First-principles data

AsNiPd (P-62m), [11-20] axis strained uniaxially by +2.4%; GGA-PBE; density of states N(E) averaged over approximately EF ± 0.2 eV 0.679 states/eV per atom; E_strained − E_unstrained 2.045 meV atom⁻¹; longitudinal stress in uniaxial tension (+) or compression (−) 1.969 GPa
TlLuTe2 (R-3m), on the lattice of TlSbTe2; GGA-PBEsol; calculated minimum vertical band gap 0.915 eV
CSiZr2 (R-3m); PET-OMat-S (machine-learned potential); volume 16.3 Å3/atom
β-BiI (C2/m), +1.5% uniaxial strain along [100]; PBE+D3(BJ); volume 39.6 Å3/atom [lab value: unstrained BiI (C2/m): volume = 39.78 Å³/atom (diffraction)]
wolfram (Im-3m); DFT-LDA; volume 15.5 Å3/atom [lab value: volume = 15.85 Å³/atom (diffraction)]
Ni3PtSi4 (Pm), lattice parameters set to PtNi3Ge4 values; GGA-PBE; density of states N(E) averaged over approximately EF ± 0.2 eV 0.343 states/eV per atom
C5Hf3VW (R3m); PET-OMat-S (machine-learned potential); volume 11.3 Å3/atom
luzonite-type As4Ga3In, -2.4% biaxial strain parallel to (001); GGA-PBEsol (remark: doubtful: the gap is so narrow that the bands may be crossed or inverted); calculated minimum vertical band gap 0.143 eV [lab value: In0.25Ga0.75As (alloy, F-43m): band gap = 1.18 eV (film, strained on GaAs, optical measurement)]